{"formula": "ordered Ge₀.₅Si₀.₅O₂", "sg": "Cmmm, #65", "case": "+1% uniaxial strain along [100]", "xc": "HSE06@PBE", "calculated band gap [eV]": 4.6}
{"formula": "AlGaAsSb", "sg": "R3m, #160", "xc": "PBE+D3", "volume [Å³/atom]": 26}
{"formula": "HfSi₃O₈", "sg": "Fmm2, #42", "case": "at 6 GPa", "xc": "PBEsol", "longest distance from Si to its first shell of neighbours [Å]": 1.606, "change in volume [%]": -5.464}
{"formula": "B2 AlNi", "sg": "Pm3̄m, #221", "xc": "PBE", "elastic constant C44 [GPa]": 117.5, "Poisson's ratio (Hill average)": 0.304, "longitudinal speed of sound in a polycrystal [km/s]": 6.588, "transverse speed of sound in a polycrystal [km/s]": 3.496, "elastic Debye temperature [K]": 506.6, "expt.": "C44 = 112 GPa (B2, single crystal, 298 K), Poisson's ratio = 0.307"}
{"formula": "AlPtMo₆", "sg": "Pm3̄, #200", "xc": "PBE", "remark": "doubtful: it includes the strain energy of another functional's geometry", "energy of formation [eV/atom]": -0.2}
{"formula": "AlGaSc₂S₆", "sg": "R3, #146", "case": "-2% uniaxial strain along [0001]", "xc": "B3LYP", "calculated smallest direct gap [eV]": 3.239}
{"formula": "HgPbSeTe", "sg": "P6₃mc, #186", "xc": "PBE+D3(BJ)", "hole mass (harmonic mean over directions) [m_e]": 0.528}
{"formula": "MoTe2", "case": "sheet, +0.8% uniaxial strain in its plane, at right angles to a shortest lattice vector", "xc": "CHGNet 0.3.0+D3(BJ) (machine-learned potential)", "lowest optical phonon at the zone centre (negative if imaginary) [cm⁻¹]": 94.16}
{"formula": "AlScAs₂", "sg": "P4/mmm, #123", "xc": "HSE06", "calculated band gap [eV]": 0.0}
{"formula": "Hf₃CaBa₂O₉", "sg": "P3̄m1, #164", "xc": "SevenNet-0 (machine-learned potential)", "energy of formation [eV/atom]": -3.4}
{"formula": "SnSi₂", "sg": "P3m1, #156", "xc": "r2SCAN", "volume [Å³/atom]": 25}
{"formula": "hexagonal Ni₂Si", "case": "at 15 GPa", "xc": "PET-OMat-S (machine-learned potential)", "volume [Å³/atom]": 10, "expt.": "Ni2Si (P63/mmc) at ambient pressure: volume = 10.51 Å³/atom (diffraction)"}